Relaxed structures from a DFT study of Fe on Ta's site in Ta3N5 (Cmcm)

They can include metastable forms and reference structures, such as a clean host or a free molecule. Learned potentials proposed many of the starting structures, and made any amorphous part.

A periodic cell (FeN50Ta29, charge +2, net moment 3 μB), relaxed in DD-RSH-CAM with forces of up to 0.33 eV/Å left:
80
Lattice="0 -10.2616 0 0 0 10.2984 -9.6807 -5.1308 0" pbc="T T T"
Ta -3.871 -11.637 0.638
Ta -9.678 -6.747 0.552
Ta -5.803 -6.506 0.636
Ta -7.723 -11.662 0.662
N -0.002 -7.176 0.705
N -3.886 -7.133 0.745
Ta -1.952 -6.531 0.666
N -5.795 -12.257 0.751
N -7.726 -7.15 0.777
N -1.952 -2.015 0.776
N -7.752 -9.797 1.215
N -3.861 -9.785 1.237
N -5.825 -4.653 1.235
N -1.931 -4.663 1.214
N -0.005 -9.949 1.369
N -7.689 -12.551 2.595
N -0.007 -9.769 2.586
Ta -7.717 -8.281 2.571
Ta -3.871 -8.235 2.59
Fe -0.004 -7.851 2.638
N -5.791 -7.567 2.581
N -2.002 -7.399 2.596
Ta -1.978 -3.151 2.574
Ta -5.827 -3.103 2.59
N -0.001 -2.495 2.555
N -3.89 -2.442 2.582
N -3.853 -9.772 3.944
N -5.825 -4.64 3.949
N -7.733 -9.799 3.953
N -1.938 -4.666 3.955
N -7.723 -7.104 4.349
N -5.796 -12.247 4.424
N -3.887 -7.125 4.428
N -1.955 -1.973 4.353
Ta -7.711 -11.667 4.542
Ta -3.865 -11.623 4.533
N -0.004 -7.262 4.531
Ta -5.809 -6.491 4.54
Ta -1.968 -6.536 4.535
Ta -9.675 -6.772 4.598
Ta -7.693 -8.93 5.776
Ta -3.887 -8.892 5.772
N -9.675 -8.242 5.845
Ta -5.796 -3.762 5.775
Ta -1.993 -3.795 5.778
N -5.818 -8.29 5.939
N -3.86 -3.162 5.934
N -7.711 -13.411 5.975
N -1.966 -8.276 5.975
Ta -0.003 -8.696 6.051
N -9.678 -5.518 6.121
N -7.725 -10.737 6.398
N -3.864 -10.743 6.369
N -5.809 -5.612 6.372
N -1.97 -5.604 6.4
N -5.759 -12.913 7.745
Ta -3.816 -12.235 7.738
N -7.79 -7.776 7.715
N -3.912 -7.792 7.746
Ta -5.839 -7.111 7.738
Ta -9.668 -7.014 7.746
N -1.882 -2.642 7.71
Ta -7.607 -12.242 7.769
N 0 -7.822 7.811
Ta -2.055 -7.106 7.766
N -7.689 -10.747 9.091
N -3.852 -10.746 9.102
N -9.675 -5.593 9.138
N -5.816 -5.615 9.1
N -1.989 -5.615 9.092
N -7.727 -13.429 9.533
N -9.678 -8.269 9.507
N -5.82 -8.299 9.523
N -1.949 -8.298 9.535
N -3.859 -3.169 9.524
Ta -7.707 -8.922 9.68
Ta -3.89 -8.897 9.714
Ta -0.004 -8.793 9.66
Ta -5.794 -3.769 9.713
Ta -1.98 -3.791 9.683
